Crystal, Space group, System, Theory, Remark, Result, experiment
Sn₁₅IrTe₁₆, "Im3̄m, #229", -, r²SCAN+rVV10, -, bulk modulus K 47 GPa, -
Ca2ScGaO5, Ima2, (010) surface, r2SCAN meta-GGA, -, ionisation energy 6.10 eV, -
Mn₂CoGe₅, "P4̄n2, #118", -, r2SCAN meta-GGA, the magnetic order is undecided, net magnetization 0.07 μB/atom, -
ilmenite-type magnesium metagermanate, "R3̄, #148", -, HSE06 hybrid DFT, -, calculated direct band gap 6.08 eV, "MgGeO3 (Pbca): optical gap = 5.68 eV (polycrystal, 295 K, diffuse reflectance)"
GaSiTe(0001) surface, "R3̄m, #166", -, the study of adsorption in HSE06+D4 (starting from r²SCAN's structures), -, energy of adsorption of hydrogen from D4-corrected HSE06 1.90 eV, -
Pd₈ZnSb₂, "Immm, #71", -, r2SCAN meta-GGA, -, V/N 16.3 Å³/atom, -
Ca2MnFeO5, Pnma, -, r²SCAN+U, -, max. atomic moment 3.67 μB; saturation magnetization 0.00 T; ferromagnetic stabilization energy relative to the lowest competing magnetic order -115 meV per magnetic atom, -
HfZr₂C₂, "C2/m, #12", -, r2SCAN meta-GGA, -, calculated band gap Eg 0.00 eV, -
In₂GeS, "I4̄2d, #122", -, r2SCAN meta-GGA, -, E_form of the lowest-energy stoichiometric antisite pair 1.57 eV, -
PrCu₂Si₂, "I4/mmm, #139", -, r2SCAN meta-GGA, -, bulk modulus K 118 GPa, -
CuCd₂AlS₄, "I4̄, #82", -, an optimally tuned hybrid (PBE-based), -, tuned short-range exact-exchange mixing parameter 26.9 %; position variance ⟨r²⟩ − ⟨r⟩² of the tuning Wannier function 0.68 Å², -
AgHg2GaTe4, I-42m, start: HSE06, GW (G0W0@HSE06), -, calculated band gap Eg 0.76 eV, -
Ca₁₅Bi₃₂MgO₆₄, "C2/m, #12", -, HSE06 hybrid DFT, -, calculated SOC-corrected band gap 2.82 eV, -
D023 hafnium trialuminide(114) surface, "I4/mmm, #139", -, r2SCAN meta-GGA, -, workfunction 4.33 eV, -
Co₂Sn₁₃, "P1̄, #2", -, r2SCAN meta-GGA, -, bulk modulus K 54 GPa, -
Ni₇O₈, "Fm3̄m, #225", -, r2SCAN meta-GGA, -, E_form -1.16 eV/atom, -
BaAgIn3, I4mm, -, r2SCAN meta-GGA, -, shear modulus 23 GPa; Young's modulus 59 GPa, -
AgHg2BS4, Pmn21, (010) surface, the study of adsorption in HSE06+D4 (starting from r²SCAN's structures), -, energy of adsorption of CO from the D4-corrected HSE06 hybrid functional -0.23 eV, -
La₄O₄Se₃, "Amm2, #38", -, r2SCAN meta-GGA, -, net magnetization 0.00 μB/atom, -
LuPtP, P-6m2, (11-22) surface, r2SCAN meta-GGA, -, workfunction 4.07 eV, -
HgZn₁₅Al₁₆O₁₆N₁₆, "Cm, #8", -, r²SCANh, -, E_form -1.68 eV/atom, -
Cu₁₆HgZn₇Ge₈S₃₂, "P4̄2m, #111", -, r²SCANh, -, calculated SOC-corrected band gap 1.45 eV; density ρ 4.56 g/cm^3; energy above the convex hull of competing phases 4 meV per atom, -
Ti3NiZn2, P4/mmm, -, r2SCAN meta-GGA, -, V/N 14.8 Å³/atom, -
ZrCuGa₂, "P4/mmm, #123", -, r2SCAN meta-GGA, -, shear modulus 71 GPa; Young's modulus 179 GPa, -
K₂Cu₂ThTe₄, "C2/m, #12", -, r2SCAN meta-GGA, -, electronic part of the relative permittivity at the r²SCAN level 7.03, -
Mg₃Zr₅, "Pmm2, #25", -, r2SCAN meta-GGA, -, V/N 23.0 Å³/atom, -
calcium orthotellurate, "R3̄, #148", -, DFT (PBEsol), -, E_form -2.45 eV/atom, -
Ti8C2N3, R-3m, -, r2SCAN meta-GGA, -, density ρ 4.84 g/cm^3; energy above the convex hull of competing phases 45 meV per atom; cohesive energy 6.47 eV/atom; N(EF) 0.49 per eV per atom, -
Nb4GaSnC2, P-6m2, -, r2SCAN meta-GGA, -, surface energy γ of the lowest-energy face in its most stable termination 0.67 J m-2; work function ϕ of the energetically favoured termination of the easiest-to-form crystal face 5.04 eV, -
iridium ditelluride, "C2/m, #12", -, r²SCAN+rVV10, -, shear modulus 55 GPa; Young's modulus 141 GPa, -
AgIn₂(310) surface, "Fm3̄m, #225", -, r2SCAN meta-GGA, -, workfunction 4.08 eV, -
ammonium tetrafluorogallate, "I4/mcm, #140", -, HSE06 hybrid DFT, -, calculated direct band gap 7.80 eV, -